Calculated properties

monoclinic BiCd$_3$Br$_3$ (Pm, no. 6) was studied in r²SCAN+rVV10, where its magnetic moment equals 0.00 μB/atom.
Within r²SCAN+rVV10, triclinic ScSiBi$_4$ (P$\bar{1}$, no. 2) is found to have a calculated density of 8.50 g/cm³, an energy relative to competing phases of 69 meV atom⁻¹, a cohesive energy of the solid of 3.43 eV atom⁻¹ and a density of states at the Fermi energy of 0.32 per eV per atom.
monoclinic ZrTi$_2$N$_4$ (C2/m, no. 12) was studied in r2SCAN, where its formation energy from the elements equals -1.71 eV atom⁻¹.
Within r2SCAN, Ba2GeS4 (Pnma) is found to have a volume of 27.6 A^3/atom. In the lab, Ba2GeS4 (Pnma) shows a volume of 26.92 Å³/atom (diffraction).